DFT results

Q: What does GFN1-xTB (tight binding) give for Al3PAs2 [P3m1]?
A: The volume is 22 Å³/atom.

Task: estimate the PBE result for La4SbBi3 [Pm-3m].
Answer: calculated band gap 0.0 eV

Task: estimate the r²SCAN result for Sc4InGaN6 [No. 6].
Answer: mean electron mass 0.47 m_e

Task: estimate the PET-MAD-S 1.6 (machine-learned potential) result for SnHgSeTe [No. 6] (remark: doubtful: it includes the strain energy of another functional's geometry).
Answer: energy of formation -0.2 eV/atom

Q: What does MACE-MPA-0+D3(BJ) (machine-learned potential) give for thortveitite-type Y2Si2O7?
A: The volume is 13 Å³/atom.
Experiment gives it a volume of 12.92 Å³/atom (280 K, diffraction).

Task: estimate the PBEsol result for TiNb2CN2 [No. 44].
Answer: volume 10 Å³/atom

Task: estimate the PBE result for Ti3Hf2C2N3 [No. 44] (-1% biaxial strain in the (001) plane).
Answer: density of states within about 0.2 eV of the Fermi level 0.350 states/eV per atom, energy relative to the unstrained cell 4.070 meV/atom and mean in-plane stress, positive in tension -5.784 GPa

Q: What does PBE0@PBE give for SrCaZr2O6 [No. 123]?
A: The calculated band gap is 5.9 eV.

Task: estimate the PBE result for WSe3 [P6/mmm] (at 8 GPa).
Answer: density of states within about 0.4 eV of the Fermi level 0.729 states/eV per atom

Task: estimate the AM05 result for WMoTe4 [C2/m] (-0.75% uniaxial strain along [010]).
Answer: calculated band gap 0.7 eV

Task: estimate the PBE result for TaNbN2 [No. 5] (-1.2% uniaxial strain along [100]) (remark: doubtful).
Answer: hole mass (harmonic mean over directions) 0.808 m_e

Task: estimate the PBEsol result for wurtzite AlN (+3% uniaxial strain along [11-20]).
Answer: calculated smallest direct gap 3.892 eV
As measured, unstrained AlN (2H, P63mc) has a band gap of 6.2 eV (direct).